First-principles data

Formula & Symmetry & Functional & Volume [Å³ per atom] & expt. \\
\hline
Hg2Zn3S4Se & R3m & DFT (PBEsol) & 22.2 & - \\
NiS & Fm-3m & DFT (PBE) & 13.3 & NiS (R3m): volume = 13.96 Å³/atom (diffraction) \\
Sc$_{3}$Al$_{2}$InN$_{6}$ & Cm & DFT (PBEsol) & 10.5 & - \\
SnPbGe2 & R3m & DFT-LDA & 28.3 & - \\
PZT 50/50 (Pb$_{2}$ZrTiO$_{6}$) & R3m & r2SCAN+rVV10 & 13.4 & - \\
KCdCl3 & Pm-3m & DFT (PBE) & 28.8 & - \\
scheelite-type PWO & - & DFT-LDA & 14.1 & volume = 14.87 Å³/atom (1 K, diffraction) \\
Be$_{4}$La$_{2}$YScO$_{10}$ & P1 & SevenNet-l3i5 (machine-learned potential) & 11.1 & - \\